Simulation summary

When Cd2MgO6Zn3 (Cm) (+3% [001] uniaxial strain) is calculated with PBEsol, the lattice constant a is 12.21 Å, the unit cell dimension b is 3.309 Å, the lattice constant c is 8.224 Å, the crystallographic density Dx is 5.635 g/cm3, the mean nearest-neighbor separation is 2.009 Å and the shortest Cd–neighbor distance in the first coordination shell is 2.163 Å.
We ran PBEsol on HgMgTe3Zn (Imm2) (+2% [010] uniaxial strain) and found that its lattice constant a is 4.463 Å, its unit cell dimension b is 4.571 Å, its lattice constant c is 18.81 Å, its crystallographic density Dx is 5.825 g/cm3, its mean nearest-neighbor separation is 2.723 Å and its shortest Zn–neighbor distance in the first coordination shell is 2.651 Å.
We ran r2SCAN on CdCuO3Sc (P3m1) (at a pressure of 8 GPa) and found that its lattice constant a is 3.209 Å, its lattice constant c is 7.507 Å, its crystallographic density Dx is 6.671 g/cm3, its mean nearest-neighbor separation is 2.152 Å and its average distance from the Sc site to its 6 nearest neighbors is 2.133 Å.
When MnTe (P63/mmc) (+1.2% biaxial strain in the (0001) plane) is calculated with LDA, the lattice constant a is 4.004 Å, the lattice constant c is 5.060 Å, the crystallographic density Dx is 8.627 g/cm3, the mean nearest-neighbor separation is 2.583 Å, the shortest Mn–neighbor distance in the first coordination shell is 2.530 Å and the longest Mn bond length in the first coordination shell is 2.635 Å. Measurements on unstrained MnTe (hexagonal, P63/mmc) find a density of 6 g/cm³ (298 K).
When Ca2SiO4 (P21/c) is calculated with PBEsol, the lattice constant a is 5.702 Å, the unit cell dimension b is 8.185 Å, the lattice constant c is 9.080 Å, the crystallographic density Dx is 3.067 g/cm3, the mean nearest-neighbor separation is 1.826 Å and the β angle of the conventional unit cell is 118.3 degrees. In experiments on it, a = 5.48 Å (X-ray diffraction by Midgley, on the paper's own axes) and the density is 3.27 g/cm³ (form I, monoclinic).
We ran PBEsol on HfO8TiZr2 (Pm) (+3.6% [100] uniaxial strain) and found that its lattice constant a is 6.574 Å, its unit cell dimension b is 3.958 Å, its lattice constant c is 9.122 Å, its crystallographic density Dx is 3.756 g/cm3, its mean nearest-neighbor separation is 1.940 Å and its shortest Zr–neighbor distance in the first coordination shell is 1.949 Å.
We ran PBE on Fe2Ge3NdNi6 (C2/c) and found that its lattice constant a is 6.468 Å, its unit cell dimension b is 14.21 Å, its lattice constant c is 7.611 Å and its β angle of the conventional unit cell is 112.7 degrees.
When rhombohedral NdOF (R-3m) (-1.5% biaxial strain in the (0001) plane) is calculated with PBEsol, the lattice constant a is 3.852 Å, the lattice constant c is 19.77 Å, the crystallographic density Dx is 7.029 g/cm3, the mean nearest-neighbor separation is 2.365 Å, the shortest O–neighbor distance in the first coordination shell is 2.313 Å and the longest O bond length in the first coordination shell is 2.336 Å. As measured, unstrained NdOF (phase not stated) has a density of 6.69 g/cm³. As measured, unstrained NdOF (β, rhombohedral, R-3m) has a = 3.953, c = 19.702 Å.